CuCaNa2H5 [I4/mcm, tetragonal] was studied in DFT-r2SCAN, where its net moment equals 0.00 μB/atom. Within HSEsol, SrBa2Na3P3 [P-62m, hexagonal] is found to have a computed band gap of 0.85 eV. LaNaS2 [R3m, rhombohedral] was studied in DD-r2SCANH with spin-orbit coupling, where its excess of the least direct gap over the band gap by DD-r2SCANH equals 0.28 eV. Experimentally, Cs2TeBr6 (Fm-3m) has an optical gap of 2.68 eV (powder, UV-visible absorption). vacancy-ordered double perovskite Cs2TeBr6 [Fm-3m] was studied in DFT-HSE06, where its computed band gap equals 2.65 eV. Within DD-r2SCANH with spin-orbit coupling, Li2SrH4 [Cmmm] is found to have an excess of the least direct gap over the band gap by DD-r2SCANH of 0.54 eV. MgCr3VS8 [R3m] was studied in DFT-r2SCAN, where its energy of formation equals -1.07 eV/atom. anti-Ruddlesden-Popper Ba4Sb2O was studied in DFT-PBE, where its density equals 5.22 g/cm³, its energy above competing phases equals 6 meV/atom and its cohesive energy equals 3.83 eV/atom. AgSbCl [P-3m1, trigonal] (compare: mixture) was studied in DFT-PBEsol, where its volume in PBEsol equals 27.82 Å³ per atom and its formation energy in PBEsol equals -0.272 eV per atom. ScHBr [R-3m] was studied in r2SCAN+rVV10, where its density equals 4.08 g/cm³, its energy above competing phases equals -63 meV/atom, its cohesive energy equals 4.02 eV/atom and its states at Fermi level equals 0.15 per eV per atom. Within r2SCAN+rVV10, ThPO4I [Cmcm, orthorhombic] is found to have a shear modulus of 34 GPa and a Young's modulus of 92 GPa. MnBaLiSb2 [I-4m2, tetragonal] was studied in DFT-r2SCAN, where its largest atomic moment equals 4.13 μB, its magnetisation equals 0.34 T, its size of the spin polarisation at Fermi level equals 98 % and its lead of parallel spins over the best other order equals 62 meV per magnetic atom. FeNaS2 [I-42d, tetragonal] was studied in DFT-PBE, where its computed least direct gap equals 0.76 eV. UPt2GaSi [P4/nmm] was studied in PBEsol, quasi-harmonic to first order, where its mean linear thermal expansion at 300 K by PBEsol equals 11.6 10⁻⁶/K, its mean linear thermal expansion from 300 to 1000 K by PBEsol equals 12.5 10⁻⁶/K, its mean Grüneisen parameter at 300 K by PBEsol equals 2.43 and its thermal pressure coefficient at 300 K by PBEsol equals 5.75 MPa/K. Within DFT-r2SCAN, Na2CsH3 [Immm, orthorhombic] is found to have a bulk modulus of 17 GPa. Within DFT-r2SCAN, Ag7MnO2 [C2/m, monoclinic] is found to have a largest atomic moment of 3.08 μB, a magnetisation of 0.00 T, a size of the spin polarisation at Fermi level of 0.0 % and a lead of parallel spins over the best other order of -38 meV per magnetic atom. Within DFT-r2SCAN, Na2PdH6 [Fm-3m] is found to have a net moment of 0.00 μB/atom.